First-principles data

[r2SCAN+rVV10] PbSe [P6_3mc, No. 186]: mean atomic volume = 29.6 Å3/atom; vs observed: PbSe (Fm-3m): volume = 28.71 Å³/atom (diffraction)